Computed values

| formula | symmetry | system | lab value | functional | remark | result |
|---|---|---|---|---|---|---|
| K4PbSe2SnTe2 | Pm, no. 6 | - | - | PET-OMat-S+D3(BJ) (machine-learned potential) | - | volume 39.2 Å³ per atom |
| MgY2Rh2 | Immm | at 1.5 GPa | - | r2SCAN | - | calculated band gap 0.00 eV |
| WIrCu | P4/nmm | - | - | LDA | - | volume 13.5 Å³ per atom |
| Ag2BaCaF2Te2 | P4mm, no. 99 | P = 3 GPa | - | PBEsol | without LO-TO splitting | top optical phonon 267 cm⁻¹ |
| AgSn2Te3 | Immm, no. 71 | uniaxial strain ε = +3% along [010] | - | PET-MAD-S 1.6 (machine-learned potential) | - | volume 30.1 Å³ per atom |
| Br3ClSr4Te2 | Cm, no. 8 | - | - | PET-OMat-S+D3(BJ) (machine-learned potential) | - | bulk modulus 29 GPa |
| Zr4PbGe | Imma | - | - | HSE06 | - | density of states within about 0.4 eV of the Fermi level 0.605 states/eV per atom |
| GaBP2 | R3m | - | - | PBEsol | - | shear modulus (Hill average) 80.57 GPa; Young's modulus (Hill average) 194.9 GPa; elastic constant C11 212.6 GPa; elastic constant C12 51.90 GPa; elastic constant C13 50.54 GPa |
| Al3MnRh2 | P4/mmm, no. 123 | - | - | LDA | - | density of states within about 0.2 eV of the Fermi level 0.484 states/eV per atom; spin polarisation near the Fermi level -65.66 %; largest spin moment on one atom 1.454 μB |
| NZr | P-62m, no. 189 | biaxially strained by -1.2% in the (0001) plane | - | HSE06 | - | density of states within about 0.2 eV of the Fermi level 0.477 states/eV per atom; energy relative to the unstrained cell 5.533 meV/atom; mean in-plane stress, positive in tension -5.957 GPa |
| CdMg5O8Zn2 | P4/mmm, no. 123 | - | - | LDA | - | hole mass (harmonic mean over directions) 0.612 m_e |
| CaN2Sn | I-42d, no. 122 | - | - | SOGGA | doubtful | static permittivity 14.9 |
| LaAu5Zn | I-4m2 | - | - | HSE06 | - | calculated band gap 0.00 eV |
| K2CaH3F | Immm | - | - | PBEsol | - | transverse speed of sound in a polycrystal 3.072 km/s; elastic Debye temperature 379.8 K |
| ordered Zn0.25Cd0.75O | Pmmm, no. 47 | - | Zn0.25Cd0.75O (alloy, Fm-3m): optical gap 2.8 eV | HSE06 | - | calculated smallest direct gap 0.972 eV |
| Ir5PTi | P4/mmm, no. 123 | - | - | LDA | doubtful: it includes the strain energy of another functional's geometry | energy of formation -0.56 eV per atom |